DFT results

## intermetallic TaFePtPd [I-4m2, #119], ε_biax = +1% in the (001) plane
r²SCAN results
lowest optical phonon frequency at Γ (imaginary shown as negative): 116.8 cm^-1

## TaGaP [P4/nmm], on the lattice of TaSiP
PBEsol results
mean density of states in a window of roughly ±0.2 eV centred on EF: 0.354 states/eV per atom

## SrCu2SiS4 [I-42m, #121]
SOGGA results
computed bandgap energy: 1.26 eV
observed: SrCu2SiS4 (trigonal): band gap = 3.4 eV

## Ba2CaLaSb2 [P-4m2]
PBEsol results
remark: doubtful: the average over energy may be far from the value at the Fermi level itself, and can even change the other way
mean density of states in a window of roughly ±0.2 eV centred on EF: 1.650 states/eV per atom

## AlAs (aluminum arsenide), ε_biax = -1.5% in the (001) plane
LDA results
mean atomic volume: 22.0 A^3/atom
observed: unstrained AlAs (F-43m): volume = 22.67 Å³/atom (diffraction)

## Cs2AuBr [Cmcm]
MVS results
computed Eg (direct): 0.689 eV

## AlB2-type VB2 [P6/mmm, #191], sheared by +3% between the [0001] and [1-100] axes
HSE06 results
computed bandgap energy: 0.00 eV
observed: unstrained VB2 (P6/mmm): band gap = 0 eV (a metal, no gap)

## Rb5CuO2Te [P4/mmm, #123]
SevenNet-l3i5 (machine-learned potential) results
lowest optical phonon frequency at Γ (imaginary shown as negative): 35.29 cm^-1

## LiAuH2 (lithium gold hydride) [R-3m, #166], ε_[11-20] = -1%, uniaxial
r²SCAN results
remark: without LO-TO splitting
ω_max(Γ): 2053 cm^-1

## Ca2Ni3As (calcium nickel arsenide) [R-3m, #166]
PBEsol results
bulk modulus: 101 GPa

## 1T-SnS2, sheared by +4.5% between the [11-20] and [1-100] axes
rev-vdW-DF2 results
strain energy Es: 6.483 meV atom⁻¹
shearing stress: 1.998 GPa

## BaLa2Se3 [P-3m1], +1.2% shear strain between [11-20] and [0001]
HSE06 results
remark: without LO-TO splitting
ω_max(Γ): 189 cm^-1

## MgBeZnTe3 (magnesium beryllium zinc telluride) [P3m1, #156]
PBEsol results
elastic constant C13: 28.50 GPa
elastic constant C33: 96.67 GPa
elastic constant C44: 14.92 GPa
Voigt-Reuss-Hill Poisson ratio ν_VRH: 0.313
polycrystalline P-wave velocity: 3.891 km/s
polycrystalline transverse sound velocity: 2.030 km/s

## Na3In3SeS5 [P31m, #157], under 2 GPa
DD-r2SCANH results
computed bandgap energy: 3.48 eV

## Ti3Hf [Amm2]
SCAN results
mean density of states in a window of roughly ±0.2 eV centred on EF: 0.925 states/eV per atom
Fermi velocity averaged over the Fermi surface: 2.859 10⁵ m/s

## GaAlPAs [R3m, #160]
PBEsol results
elastic constant C33: 156.5 GPa
elastic constant C44: 39.68 GPa
Voigt-Reuss-Hill Poisson ratio ν_VRH: 0.257
HV (empirical estimate): 6.798 GPa
polycrystalline P-wave velocity: 5.929 km/s
polycrystalline transverse sound velocity: 3.393 km/s

## Cd5Hg2S6Se [Imm2, #44]
PBEsol results
bulk modulus: 60 GPa

## Ga4AsP2Sb [I-4, #82]
SCAN results
remark: doubtful: it includes the strain energy of another functional's geometry
mixing enthalpy with respect to I-42m Ga4P3Sb and I-42m Ga4As3Sb: -2.391 meV atom⁻¹

## KCdP (potassium cadmium phosphide) [P-6m2, #187]
r²SCAN results
lowest optical phonon frequency at Γ (imaginary shown as negative): 94.16 cm^-1
directionally averaged lattice thermal conductivity κL at 300 K: 2.203 W/(m K)
lattice contribution to the thermal conductivity normal to the c axis at 300 K: 2.763 W/(m K)
lattice thermal conductivity parallel to c (300 K): 1.083 W/(m K)
direction-averaged lattice contribution to the thermal conductivity at 300 K with every element isotopically pure: 2.232 W/(m K)

## ScHfTaO6 (scandium hafnium tantalum oxide) [P42nm, #102], ε_[100] = +1.5%, uniaxial
PBEsol results
static dielectric constant: 33.6

## BaZnO2 (barium zinc oxide) [R-3m, #166]
HSE06 results
remark: doubtful: two programs disagree under PBEsol
ρ: 4.365 g cm⁻³
c: 18.39 Å

## intermetallic Ta6NiPt [Pm-3, #200]
HISS results
G_VRH: 117.7 GPa
Hill Young's modulus EH: 303.3 GPa
maximum phonon frequency at Γ (simulation cell): 288.1 cm^-1
mixing enthalpy with respect to Pm-3n Ta3Pt and Pm-3n Ta3Ni: -1.142 meV atom⁻¹
Voigt-Reuss-Hill Poisson ratio ν_VRH: 0.288
polycrystalline P-wave velocity: 4.867 km/s

## intermetallic TiIn3 [I4/mmm, #139]
HSE06 results
lowest optical phonon frequency at Γ (imaginary shown as negative): 80.07 cm^-1

## MnNiSe2 (manganese nickel selenide) [P-4m2, #115]
rVV10 results
computed bandgap energy: 0.00 eV

## SrPdF6 [Fm-3m], +2% biaxial strain in the (001) plane
HSEsol results
computed bandgap energy: 4.58 eV

## BaGaGe (barium gallium germanide) [P-6m2, #187]
SCAN results
mean density of states in a window of roughly ±0.2 eV centred on EF: 0.444 states/eV per atom
Fermi velocity averaged over the Fermi surface: 5.894 10⁵ m/s

## Ti2GaN (titanium gallium nitride) [R-3m, #166], under 20 GPa
HSE06 results
computed bandgap energy: 0.00 eV

## Cd3Se2Te [I-4m2, #119]
r²SCAN results
mean atomic volume: 30.9 A^3/atom

## MgZn4SSe4 [I-4m2, #119], cell parameters taken from CdZn4SSe4
HSE06 results
remark: without LO-TO splitting
ω_max(Γ): 338 cm^-1

## KLiZnSe2 (potassium lithium zinc selenide) [I-4m2, #119]
r2SCAN0 results
computed Eg (direct): 3.912 eV

## gamma-TeO2 [P212121, #19], sheared by +3% between the [010] and [001] axes
PET-OMat-S (machine-learned potential) results
strain energy Es: 1.768 meV atom⁻¹
shearing stress: 1.108 GPa

## LaNi2Si2 [I4/mmm]
HSE06 results
lowest optical phonon frequency at Γ (imaginary shown as negative): 84.60 cm^-1